| compound | symmetry | system | measured | method | remark | work function Φ [eV] |
|---|---|---|---|---|---|---|
| hexagonal IrSb | P6$_3$/mmc, No. 194 | (11$\bar{2}$0) surface plane, 6.0 Å thick | - | r2SCAN+SOC | - | 4.89 |
| orthorhombic Y$_2$NiGe$_6$ | Amm2, No. 38 | (010) surface plane, 5.9 Å thick | - | DFT-LDA | - | 4.25 |
| monoclinic Y$_6$C$_2$N | C2/m, No. 12 | (010) surface plane, 5.3 Å thick | - | DFT-LDA | - | 2.28 |
| Ba2PdO3 | Immm | (001) surface, 13.2 Å film | - | DFT (PBEsol) | - | 2.25 |
| Co3AgCu2 | P3m1 | (11-20) surface, 6.4 Å film | - | DFT (PBEsol) | - | 4.49 |
| tetragonal LaRuPdSi$_2$ | I$\bar{4}$m2, No. 119 | (100) surface plane, 8.2 Å thick | - | vdW-DF2 | - | 3.79 |
| cubic MoCoGa | F$\bar{4}$3m, No. 216 | (110) surface plane, 7.9 Å thick | - | r2SCAN+rVV10 | - | 4.54 |
| orthorhombic Mn$_3$P | Cmcm, No. 63 | (001) surface plane, 3.4 Å thick | - | r2SCAN+rVV10 | not the ground state | 3.84 |
| 1T'-WTe$_2$ | P2$_1$/m, No. 11 | isolated sheet, 4 ML | WTe2 (Pmn21): work function = 4.9 eV ((001) face, laser ARPES) | r2SCAN+D3(BJ) | - | 4.61 |
| cubic Sc$_2$IrCo | Fm$\bar{3}$m, No. 225 | (110) surface plane, 11.1 Å thick | - | BEEF-vdW | doubtful | 4.14 |
| hexagonal Mg$_2$RuGa | P6$_3$/mmc, No. 194 | (10$\bar{1}$0) surface plane, 14.9 Å thick | - | optB88-vdW | - | 3.84 |
| orthorhombic NiCuAl | Cmcm, No. 63 | (010) surface plane, 11.7 Å thick | - | HSE06 hybrid DFT | - | 4.64 |
| monoclinic Ba$_4$Sr$_2$Ca$_3$ | C2/m, No. 12 | (001) surface plane, 9.9 Å thick | - | r2SCAN+SOC | - | 2.35 |
| LiNbFeSn | F-43m | (110) surface, 8.6 Å film | - | r2SCAN meta-GGA | - | 3.49 |
| orthorhombic IrGeP | Pmn2$_1$, No. 31 | (110) surface plane, 10.1 Å thick | - | DFT (PBEsol) | - | 4.90 |
| NbRuAu | Cmcm | (100) surface, 7.6 Å film | - | r2SCAN meta-GGA | - | 4.16 |
| monoclinic Y$_3$Cu$_4$Si$_2$ | C2/m, No. 12 | (001) surface plane, 23.0 Å thick | - | HSE06 hybrid DFT | doubtful: the cells may differ in a second way, such as a distortion that only some of them made, so their differences needn't come from the stated change | 3.00 |
| rhombohedral ErHCl | R$\bar{3}$m, No. 166 | isolated sheet, 2 ML | - | rVV10 | - | 4.52 |
| trigonal Ta$_4$Nb$_5$ | P$\bar{3}$m1, No. 164 | (10$\bar{1}$0) surface plane, 12.0 Å thick | - | DFT (PBEsol) | - | 3.93 |
| ZrMnGe | - | (001) thin film, ca. 14 Å thick, in the ordered crystal's own setting, outermost Zr sites occupied by Ti | - | DFT (PBEsol) | - | 4.12 |
| TiFe2Al | Fm-3m | (110) surface, 6.1 Å film | - | DFT (PBEsol) | - | 4.73 |
| orthorhombic Ca$_3$RhCu | Pmmn, No. 59 | (001) surface plane, 12.9 Å thick | - | rVV10 | - | 3.48 |
| monoclinic Hf$_2$TaSSe$_5$ | Cm, No. 8 | isolated sheet, 1 ML | - | r2SCAN+D3(BJ) | doubtful | 5.00 |
| CuAl$_8$ | - | (100) thin film, around 8 Å thick, {110} surface in the parent cubic setting, substitutional Ga on the outermost Al sites | - | DFT (PBEsol) | - | 4.04 |
| tetragonal Sr$_3$Ca$_4$Zn | P4/mmm, No. 123 | (110) surface plane, 5.5 Å thick | - | HSE06 hybrid DFT | - | 2.63 |
| VGeSb | - | (100) thin film, ca. 7 Å thick, in the ordered crystal's own setting, outermost V sites occupied by Ta | - | DFT-LDA | - | 4.59 |
| tetragonal TaCu$_5$ | P4/mmm, No. 123 | (110) surface plane, 3.8 Å thick | - | r2SCAN+D3(BJ)-ATM+SOC | - | 4.42 |
| orthorhombic Ni$_2$AuZn | Pmmn, No. 59 | (100) surface plane, 6.4 Å thick | - | GAM | - | 4.70 |
| Pd6AuIn8 | R-3 | (11-20) surface, 7.8 Å film | - | DFT (PBEsol) | - | 4.47 |
| V4Rh5 | - | (100) film, about 8 Å thick ({110} on the underlying cubic axes), with Ru for the outermost Rh | - | r2SCAN meta-GGA | - | 3.93 |
| orthorhombic WPd$_2$ | Immm, No. 71 | (100) surface plane, 5.5 Å thick | - | DFT (PBEsol) | - | 4.80 |
| Ni5AsTe2 | - | Bi substituting for As in a sheet, 1 in 4 | - | HSE06 hybrid DFT | - | 4.56 |